Simulation summary

| formula | space group | system | theory | remark | result | measured |
|---|---|---|---|---|---|---|
| Na$_2$BaSi$_2$O$_6$ | P2$_1$, #4 | - | an estimate of Ce³⁺'s light (PBEsol ΔSCF and a learned potential's force constants) | - | estimated Stokes shift of Ce³⁺ 0.20 eV; estimated width of each of Ce³⁺'s two emission bands at 300 K 183 meV | - |
| MgNi | Pm$\bar{3}$m, #221 | - | DFT (r2SCAN) | - | largest atomic moment 0.26 μB; magnetisation 0.08 T; size of the spin polarisation at Fermi level 42 %; lead of parallel spins over the best other order 5 meV per magnetic atom | - |
| Bi$_{11}$AsF$_{36}$ | C2, #5 | - | r2SCAN0 | - | formation energy -2.54 eV/atom | - |
| Cs$_2$Sr$_3$Cl$_8$ | C2/m, #12 | $\mathrm{Pd_{i}}$ | r2SCAN+rVV10 | for that concentration alone, with the framework broken | binding energy of one added Pd atom -1.96 eV | - |
| Sr$_2$LaAu$_3$ | Cmmm, #65 | (010) facet | RPBE | - | adsorption energy of N by RPBE 0.40 eV | - |
| SrCu$_2$GeS$_4$ | P3$_2$21, #154 | - | DFT (r2SCAN) | without LO-TO splitting | highest zone-center phonon frequency 401 cm-1 | - |
| Cu$_2$HgSnSe$_2$S$_2$ | C2, #5 | - | r2SCAN+rVV10 | - | formation energy -0.35 eV/atom | - |
| Fe3Al2Si3 | P-1 | interstitial N | DFT (r2SCAN) | may include the filling of a band | binding energy of one added N atom -1.03 eV | - |
| Hf$_3$Zr$_2$N$_4$ | C2/m, #12 | (31$\bar{2}$) facet | DFT (r2SCAN) | on (31−2), next to Hf and Zr | energy of H2's fragments side by side in r2SCAN -1.16 eV | - |
| Pb$_4$TiO$_6$ | Cc, #9 | - | DFT (r2SCAN) | - | density 7.72 g/cm³; energy above competing phases 101 meV/atom; cohesive energy 4.74 eV/atom | - |
| LaRh$_2$In$_2$ | P4/nmm, #129 | face: (0 0 1) | DFT (r2SCAN) | - | mean surface energy of the equilibrium shape 1.04 J/m²; share of the equilibrium shape on its main form of face 32 %; flatness of the equilibrium shape 1; elongation of the equilibrium shape 1.08; sphericity of the equilibrium shape 0.97; formation energy of a 5 nm particle -0.459 eV per atom | - |
| CuHg$_2$GaS$_4$ | I$\bar{4}$2m, #121 | (001) facet | r2SCAN+rVV10 | about 0.6 eV more on a face of like energy | semilocal ionisation energy 5.00 eV; semilocal electron affinity 4.73 eV | - |
| LiZr16As15 | Im-3m | - | DFT (r2SCAN) | - | shear modulus 63 GPa; Young's modulus 161 GPa | - |
| ScNbP | Pnma, #62 | - | DFT (r2SCAN) | - | shear modulus 96 GPa; Young's modulus 237 GPa | - |
| Ba$_{16}$Zr$_3$Ti$_{12}$RuO$_{48}$ | P1, #1 | - | DFT (r2SCAN) | - | density 6.09 g/cm³; energy above competing phases 3 meV/atom; cohesive energy 6.46 eV/atom | - |
| Al35GeAs36 | P-3m1 | - | DFT (r2SCAN) | - | shear modulus 43 GPa; Young's modulus 111 GPa | - |
| KLuZnTe3 | Cmcm | (130) surface | r2SCAN+rVV10 | - | surface energy 0.41 J/m2 | - |
| ScNb$_3$C$_4$ | Cmmm, #65 | - | DFT (r2SCAN) | - | density 6.74 g/cm³; energy above competing phases -5 meV/atom; cohesive energy 7.44 eV/atom; states at Fermi level 0.29 per eV per atom | - |
| RaSc$_2$O$_2$ | I4/mmm, #139 | (102) facet | r2SCAN+rVV10 | - | work function 2.67 eV | - |
| BaLaGa$_3$O$_7$ | Cmm2, #35 | - | DFT (r2SCAN) | - | formation energy -2.66 eV/atom | - |
| ZnTiF$_6$ | R$\bar{3}$, #148 | - | DFT (r2SCAN) | - | formation energy -3.29 eV/atom | - |
| wolframite-type NiMoO$_4$ | - | - | r2SCAN+U | - | volume 10.6 Å³/atom | - |
| Cs$_3$RaCu$_4$(SO$_4$)$_8$ | P1, #1 | - | r2SCAN+U | - | density 3.92 g/cm³; energy above competing phases 47 meV/atom | - |
| CaNb$_{31}$N$_{32}$ | Pm$\bar{3}$m, #221 | - | DFT (r2SCAN) | - | net magnetic moment 0.00 μB/atom | - |
| CdInAsTe | R3m, #160 | $\mathrm{V_{Te}}^{0}$, at the Te-rich extreme | r2SCAN+rVV10 | - | formation energy 2.25 eV | - |
| Pt2Ge3 | Pnma | (410) surface | RPBE | on (410), next to Ge and Pt | energy of O2's fragments side by side in RPBE -3.09 eV | - |
| Eu$_2$SiO$_4$ | Pnma, #62 | (101) facet | DFT (r2SCAN) | - | surface energy 0.74 J/m2 | - |
| ilmenite CdSnO3 | R-3 | element: O, face: (0 1 2) | DFT (r2SCAN) | - | energy of a vacancy of O in a face 2.21 eV | - |
| ThW$_2$Si$_2$C | P4/mmm, #123 | (103) facet | r2SCAN+rVV10 | - | work function 3.87 eV | - |
| Ca$_4$LuO(BO$_3$)$_3$ | Cm, #8 | - | hybrid DFT (HSE06) | - | theoretical band gap 6.24 eV | - |
| B1 NaBr | - | (100) facet | r2SCAN+rVV10 | - | surface energy 0.24 J/m2 | NaBr (Fm-3m): surface energy 0.178 J/m² ((001) face, extrapolated to 0 K, cleavage or contact angle) |
| TiNiAs | Pnma, #62 | - | DFT (r2SCAN) | - | formation energy -0.83 eV/atom | - |